ilmenite-type zinc metagermanate (R$\bar{3}$) was studied in DD-r2SCANH with spin-orbit coupling, where its DD-r2SCANH minimum direct gap minus fundamental gap equals 0.19 eV.
Within r2SCAN+rVV10, Hg$_{8}$In(310) (I4/mmm) (remark: perhaps lowered by a distortion) is found to have an E$_{surf}$ of 0.49 J/m².
Within r2SCAN+rVV10, Cd$_{2}$SnSiAs$_{4}$ (I$\bar{4}$) is found to have a theoretical bandgap of 0.57 eV.
Within PBEsol, with the gap widened to HSE06's, Al5As3Se3 (Cm) (carriers: both) is found to have an optical dielectric constant ε$_{∞}$ with the gap opened to match HSE06 of 6.8 and a total (electronic + ionic) dielectric constant with the gap shifted to that of HSE06 of 9.5.
Al$_{6}$Ge$_{5}$(0001) (R$\bar{3}$c) was studied in r²SCAN, where its E$_{surf}$ equals 0.79 J/m².
CaScPd$_{2}$ (P4/mmm) was studied in r²SCAN, where its formation energy per atom equals -0.81 eV per atom.
Within rev-vdW-DF2, Y$_{3}$Hf$_{2}$N$_{4}$ (P$\bar{3}$m1) is found to have a theoretical bandgap of 0.00 eV.
Hf2Si (I4/mcm) was studied in r²SCAN, where its ρ$_{calc}$ equals 11.50 g/cm3, its E$_{hull}$ (compound itself excluded from the hull) equals -77 meV/atom and its DOS(E$_{F}$) equals 0.38 per eV per atom. In experiments on it, the density is 11.49 g/cm³ (Al2Cu type).
Within r²SCAN, Li$_{2}$BaMg$_{10}$ (Fmmm) is found to have a magnetic moment of 0.00 μB/atom.
Within HSE06, C6N16 (P63/m) is found to have a theoretical minimum direct energy gap of 3.74 eV, a ρ$_{calc}$ of 1.50 g/cm3 and an E$_{hull}$ (compound itself excluded from the hull) of 455 meV/atom.
Within r²SCAN, Pd$_{4}$Cu$_{3}$Al$_{2}$(11$\bar{2}$0) (P$\bar{3}$m1) is found to have an E$_{surf}$ of 1.62 J/m².
Within r2SCAN+rVV10, Bi2O3 (P-421c) is found to have a cell volume per atom of 16.8 Å³/atom. When it is measured, the volume is 16.91 Å³/atom (diffraction).
Within PBEsol+DMFT at 600 K with J = 0.6 eV and no U on the anions, CoAl$_{3}$O$_{6}$ (R3) (j: 0.6, double counting: following, bands: pbesol, kelvin: 600, wavelength: 633) is found to have an energy gap of the paramagnetic phase in the DMFT optical-response calculation of 2.0 eV, a DMFT reflectance at 633 nm of 17 %, a DMFT absorption coefficient at 633 nm of 0.0 per μm, a photon energy at which an insulator's DMFT absorption coefficient reaches 5 μm⁻¹ of 2.2 eV and a solar absorptance α$_{s}$ of the 200 nm insulating film (DMFT) of 22.2 %.
ullmannite-type BiIrSe(211) was studied in r²SCAN (remark: may be polar), where its E$_{surf}$ equals 1.16 J/m².
YMg$_{2}$In$_{3}$ (Pmmm) (spin-orbit: if heavy) was studied in anisotropic Eliashberg theory in r2SCAN, where its superconducting transition temperature from anisotropic Eliashberg theory in r2SCAN, including any correction for spin-orbit coupling equals 1.6 K.
Within r²SCAN, chalcopyrite magnesium silicon phosphide is found to have a lattice thermal conductivity κ$_{a}$ at 300 K from r2SCAN BTE calculations of 26.62 W/m-K, a b-axis κ$_{l}$ at T = 300 K obtained by solving the BTE with the r²SCAN functional of 26.62 W/m-K, a phonon thermal conductivity along the c axis at 300 K from r2SCAN Boltzmann transport calculations of 26.02 W/m-K, a thermal-conductivity-weighted median phonon mean free path at 300 K from r2SCAN BTE calculations of 200.2 nm, a mean κ$_{lat}$ at 300 K with no phonon–isotope scattering (r2SCAN phonon BTE) of 27.04 W/m-K and a fractional four-phonon contribution to the inverse lifetime of heat-carrying phonons at 300 K from Boltzmann transport theory at the r2SCAN level of 6.5 %.
FePd$_{8}$ (I4/mmm) was studied in r2SCAN, from the optical spectrum, where its intraband plasma frequency equals 5.87 eV.
Within r²SCAN, HfTi$_{4}$Bi$_{4}$(310) (I4/m) is found to have a work function φ of 4.03 eV.
Within r2SCAN+rVV10, La3Te2S (P-3m1) is found to have a cell volume per atom of 30.7 Å³/atom.
Within r2SCAN+rVV10, Cu$_{3}$HfTe$_{4}$ (P$\bar{4}$3m) is found to have a ratio of the second-largest to the largest principal plasma energy of 1, a solar absorptance of a flat surface of 71 %, a luminous transmittance in daylight (200 nm film) of 27 %, a Q$_{LSP}$ (−ε′/ε″) at 555 nm of 0.00, a reflectance R at λ = 555 nm of 29 % and a polarization contrast in reflectance at 555 nm of 0 points.
Within r²SCAN, TmCuMo$_{2}$O$_{8}$ (I$\bar{4}$) is found to have a ρ$_{calc}$ of 6.55 g/cm3 and an E$_{hull}$ (compound itself excluded from the hull) of 33 meV/atom.
Within r²SCAN, the (010) surface of Mg3HgO4 (Cm) is found to have an E$_{surf}$ of 1.11 J/m².
The (110) surface of Rb4ZrTe4 (P42/nmc) was studied in r²SCAN, where its IP equals 4.24 eV.
zircon-type LuVO4 (I41/amd) was studied in phonons at Γ and the response to a field (r2SCAN), where its static dielectric constant ε$_{s}$ (AMSET input) equals 11.6 and its effective polar-mode energy E$_{po}$ equals 56 meV.
The (01-18) surface of ZnInAsTe (R3m) was studied in r2SCAN+rVV10, where its E$_{surf}$ equals 0.58 J/m².
Within r²SCAN, SrRh$_{6}$As$_{4}$ (P$\bar{6}$m2) is found to have a cell volume per atom of 15.8 Å³/atom. Measurements on SrRh6As4 (P-6m2) find a volume of 15.66 Å³/atom (diffraction).
Within r²SCAN, In$_{3}$CrO$_{6}$ (R$\bar{3}$) (remark: the magnetic order is undecided) is found to have a magnetic moment of 0.00 μB/atom.
Within r²SCAN, MnInAlS$_{4}$ (I$\bar{4}$) is found to have a ρ$_{calc}$ of 3.32 g/cm3, an E$_{hull}$ (compound itself excluded from the hull) of 25 meV/atom and an energy of cohesion of 4.04 eV per atom.
Ba2YGaTe5 (Cmc21) was studied in r2SCAN+rVV10, where its lattice thermal conductivity κ$_{a}$ at 300 K from r2SCAN BTE calculations equals 2.59 W/m-K, its b-axis κ$_{l}$ at T = 300 K obtained by solving the BTE with the r²SCAN functional equals 0.64 W/m-K, its phonon thermal conductivity along the c axis at 300 K from r2SCAN Boltzmann transport calculations equals 0.93 W/m-K, its thermal-conductivity-weighted median phonon mean free path at 300 K from r2SCAN BTE calculations equals 22.3 nm, its mean κ$_{lat}$ at 300 K with no phonon–isotope scattering (r2SCAN phonon BTE) equals 1.40 W/m-K and its fractional four-phonon contribution to the inverse lifetime of heat-carrying phonons at 300 K from Boltzmann transport theory at the r2SCAN level equals 7.9 %.
ZnAl$_{2}$GeN$_{4}$ (I$\bar{4}$2m) was studied in r2SCAN+D4, where its ρ$_{calc}$ equals 4.78 g/cm3 and its E$_{hull}$ (compound itself excluded from the hull) equals 9 meV/atom.
CoNb$_{3}$Se$_{6}$ (P6$_{3}$22) was studied in r²SCAN, where its shear modulus equals 53 GPa and its modulus of elasticity equals 129 GPa.
Within r²SCAN, Fe$_{7}$GaAl$_{4}$ (P$\bar{3}$m1) is found to have a maximum atomic magnetic moment μ$_{max}$ of 2.63 μ_B, a saturation magnetic polarisation J$_{s}$ of 1.29 T, an absolute value of the spin polarization at E$_{F}$ of 52 % and an energy advantage of parallel spin alignment over the best alternative arrangement of 23 meV per magnetic atom.